Crystal  Space group  Case  Functional  Remark  Atomic volume [A^3/atom]  experiment
corundum-type In2S3  -  uniaxial strain ∥ [0001]: -0.75%  DFT-HSE06  -  22  unstrained In2S3 (R-3c): volume 21.83 Å³/atom (diffraction)
Al6RuRh5  Cmmm  -  r2SCAN+rVV10  -  13  -
Sn2ZnNi9  P4/mmm  -  PET-OMat-S (machine-learned potential)  -  12  -
MgCN2  R-3m  uniaxial strain ∥ [0001]: -2%  PET-OMat-S (machine-learned potential)  -  11  -
Sn3Cu2Ag4Au3  P3m1  -  DFT-HSE06  -  19  -
ordered La2Rh2Al0.5In0.5  C2/m  -  optPBE-vdW  -  23  -
PtSnTiS6  P3m1  -  r2SCAN+rVV10  -  21  -
Mn6AlGe  P-6m2  -  MACE-MPA-0 (machine-learned potential)  not the ground state  12  -
Al2Nb5W  P-4m2  -  DFT-r2SCAN  -  17  -
PoBiBr  P3m1  -  optB88-vdW  -  37  -
ScAs  P6_3/mmc  -  OFR2  -  21  ScAs (Fm-3m): volume 20.39 Å³/atom (diffraction)
SnCu4Sr  F-43m  -  AM05  -  16  -
δ-TiH2  Fm-3m  +2% uniaxial strain along [110]  DFT-r2SCAN  -  7  unstrained TiH2 (Fm-3m): volume 7.42 Å³/atom (diffraction)
NiUSb  P6_3/mmc  -  DFT-PBEsol  doubtful: this method may have relaxed the cell to another structure than the given one  18  -
HgSb2  P-3m1  -  DFT-PBEsol  -  28  -
Y3Pd2Al7  R-3m  +1% uniaxial strain along [0001]  rMS-RPBEl  -  19  -